Simulation summary

Calculations on Rb2Cd2H4ClF in I4/mmm with PET-MAD-S 1.6 (machine-learned potential) yield a bulk modulus of 40 GPa.
With r2SCAN+D3(BJ)-ATM, we obtain for tetragonal ordered Cd<sub>0.25</sub>Hg<sub>0.5</sub>Zn<sub>0.25</sub>Te in I-4, #82 a formation energy of -0.35 eV atom⁻¹.
Calculations on rhombohedral MnV<sub>3</sub>Zr<sub>2</sub> in R-3m, #166 with HSE06 (remark: without LO-TO splitting) yield a highest Γ-point phonon frequency of 299 1/cm.
Calculations on tetragonal AgTaZr in P4/nmm, #129 with MS2 yield a formation energy of -0.07 eV atom⁻¹.
Calculations on Al5PSb4 in I-4 with PET-OMat-S+D3(BJ) (machine-learned potential) yield an elastic stiffness constant C<sub>44</sub> of 42.44 GPa, a ν<sub>H</sub> of 0.274, an empirically estimated Vickers hardness of 4.832 GPa, a v<sub>L</sub> (polycrystal) of 5.059 km s⁻¹, an isotropic aggregate V<sub>S</sub> of 2.823 km s⁻¹ and a Debye temperature from elastic constants of 311.9 K.
With PET-MAD-S 1.6 (machine-learned potential), we obtain for cubic W<sub>5</sub>Nb<sub>3</sub> in Im-3m, #229 (remark: without LO-TO splitting) a highest Γ-point phonon frequency of 223 1/cm.
With PBEsol, we obtain for triclinic BiInK<sub>2</sub>IBr<sub>5</sub> in P1, #1 a unit cell dimension a of 7.880 angstrom, a length of lattice vector b of 8.057 angstrom, a lattice parameter c of 8.266 angstrom, a mass density of 3.974 g/cm³ and an average nearest-neighbor distance of 2.988 angstrom.
With PET-OMat-S (machine-learned potential), we obtain for tetragonal ordered TaTiGe<sub>0.5</sub>Si<sub>0.5</sub> in P4mm, #99 a formation energy of -0.51 eV atom⁻¹.
With LDA, we obtain for trigonal NaKCsAs in P-3m1, #164 a formation energy of -0.42 eV atom⁻¹.
With RPA@r2SCAN, we obtain for fluorite-type MgF<sub>2</sub> a formation energy of -3.67 eV atom⁻¹. As measured, MgF2 (P42/mnm) has a formation enthalpy of -263.8 kcal/mol (298 K).
Calculations on tetragonal ordered Sc<sub>0.25</sub>In<sub>0.25</sub>Al<sub>0.5</sub>N in P-4m2, #115 (pressure: 15 GPa) with r2SCAN yield a computed bandgap of 2.72 eV.
Calculations on triclinic ordered ZrTa<sub>0.5</sub>Nb<sub>2.5</sub>O<sub>6</sub> in P1, #1 with SevenNet-0 (machine-learned potential) yield a bulk modulus of 119 GPa.
With r2SCAN, we obtain for trigonal Pt<sub>9</sub>Ni<sub>2</sub>Mn in P-3m1, #164 a computed bandgap of 0.00 eV.
Calculations on wurtzite InP (+0.75% uniaxial deformation along [1-100]) with SCAN+rVV10 yield an average volume per atom of 25.4 Å³/atom. Experimentally, unstrained InP (F-43m) has a volume of 25.27 Å³/atom (diffraction).
With r2SCAN, we obtain for BaAgO2 in Cmcm (on the lattice of BaRhO2) a DOS near E<sub>F</sub> (about ±0.2 eV) of 0.600 states/eV per atom.
With r2SCANh+SOC, we obtain for monoclinic CdCa<sub>2</sub>IBr<sub>5</sub> in Cm, #8 (uniaxial [010] strain of +2.4%, laterally clamped) a computed bandgap of 3.75 eV.
Calculations on orthorhombic Sr<sub>2</sub>BaO<sub>3</sub> in Immm, #71 with r2SCAN yield an average volume per atom of 19.5 Å³/atom.
With HSE06, we obtain for AlHf2Ti in P4/mmm a bulk modulus of 114 GPa.
Calculations on hexagonal Zr<sub>3</sub>C<sub>2</sub>P in P6<sub>3</sub>/mmc, #194 with r2SCAN yield an average volume per atom of 14.9 Å³/atom.
With r2SCAN, we obtain for orthorhombic InCd<sub>3</sub>Rh<sub>2</sub> in Fmmm, #69 (remark: doubtful: the reference from which the result counts may be unsound) an energy relative to the composition-weighted average of RhIn<sub>2</sub> and RhCd<sub>2</sub> in their I4/mcm forms of -47.25 meV/atom.
With HSE06, we obtain for orthorhombic W<sub>5</sub>NbTa<sub>2</sub> in Pmm2, #25 a computed bandgap of 0.00 eV.
With HSE06, we obtain for SbB4P3As2 in R3m (at 6 GPa) an average volume per atom of 14.3 Å³/atom.
Calculations on V3Ru2Ir in C2/m with PET-OMat-S (machine-learned potential) yield a formation energy of -0.28 eV atom⁻¹.
With SevenNet-0 (machine-learned potential), we obtain for YScGa2 in Amm2 (remark: without LO-TO splitting) a highest Γ-point phonon frequency of 186 1/cm.